Simulation summary

Tb2BiO2 in No. 139, (100) in-plane biaxial strain of -1.5% | PET-OMat-S (machine-learned potential) | energy relative to the unstrained structure: 3.822 meV atom⁻¹ | direction-averaged in-plane stress σ_ip (positive for tension): -1.899 GPa
GaAlAsSb in No. 156 | SevenNet-0+D3(BJ) (machine-learned potential) (remark: without LO-TO splitting) | highest Γ-point phonon frequency: 311 1/cm
WMo3S3Se5 in No. 156, (0001) in-plane biaxial strain of -1.5% | PBE+D3(BJ) | harmonic mean of the directional hole effective masses: 1.261 m_0 | energy relative to the unstrained structure: 6.742 meV atom⁻¹ | direction-averaged in-plane stress σ_ip (positive for tension): -3.845 GPa
SnGe3Si2N8 in Imm2, +2% biaxial strain in the (001) plane | SCAN | theoretical band gap E_g: 2.3 eV
vacancy-ordered double perovskite Rb2SnBr6 in Fm-3m | GW (G₀W₀@PBE) | theoretical lowest direct bandgap: 3.058 eV
HfSnTe4 in No. 123, under 1 GPa | PBE | lattice parameter a: 4.961 angstrom | cell parameter along the c axis: 7.638 angstrom | mass density: 7.135 g/cm³ | average nearest-neighbor distance: 3.059 angstrom | Te-site bond length averaged over the 9 nearest neighbours: 3.335 angstrom
MgTe in F-43m | PBEsol (remark: doubtful) | mean atomic volume: 33 Å3/atom; vs experiment: MgTe (P63mc): volume 32.42 Å³/atom (diffraction)
ScAlN2 in No. 166 | rVV10 | mean atomic volume: 10 Å3/atom
Mo3IrCuAl3 in No. 156, (0001) in-plane biaxial strain of +1% | PET-MAD-S 1.6 (machine-learned potential) | energy relative to the unstrained structure: 3.042 meV atom⁻¹ | direction-averaged in-plane stress σ_ip (positive for tension): 3.070 GPa
Ba3ZrTi2O9 in No. 38, [100] axis strained uniaxially by -2% | PET-MAD-S 1.6 (machine-learned potential) | mean atomic volume: 13 Å3/atom
MoS2, sheet, +1.6% uniaxial strain in its plane, at right angles to a shortest lattice vector | REBO (force field) | lowest optical-branch frequency at the BZ center (negative for an imaginary mode): 281.7 1/cm
alpha-Sn in Fd-3m, at 2 GPa | LDA | N(E_F): 0.057 states/eV per atom